{"compound": "pyrochlore Ti2Lu2O7", "system": "at 4 GPa", "method": "PBEsol", "electron effective mass [m0]": 0.93}
{"compound": "B1 TiC", "measured": "volume 10.13 Å³/atom (diffraction)", "method": "r2SCAN", "volume [Å3/atom]": 10.1}
{"compound": "tin hafnium titanium oxide Sn2HfTiO6", "space_group": "I4mm", "system": "in the Pb2HfTiO6 lattice", "method": "PBEsol", "remark": "without LO-TO splitting", "highest-frequency Γ mode without LO–TO splitting [cm-1]": 819}
{"compound": "Si4CGe3", "space_group": "Amm2", "system": "+0.5% uniaxial strain along [010]", "method": "PBEsol", "density of states N(E) averaged over approximately EF ± 0.2 eV [states/eV per atom]": 0.126, "strain energy Es [meV atom⁻¹]": 0.245, "uniaxial normal stress (compression negative) [GPa]": 0.810}
{"compound": "NaIO2Cl2", "space_group": "Cmcm", "method": "SevenNet-0 (machine-learned potential)", "heat of formation [eV atom⁻¹]": -0.84}
{"compound": "strontium vanadium chromium oxide SrV2CrO7", "space_group": "Pmmn", "method": "PBE+U", "volume [Å3/atom]": 14.4}
{"compound": "Al6N5As", "space_group": "R32", "method": "HSE06@PBE", "calculated band gap [eV]": 1.35}
{"compound": "Li2H2OS", "space_group": "Pm", "method": "PBEsol", "electron effective mass [m0]": 0.77}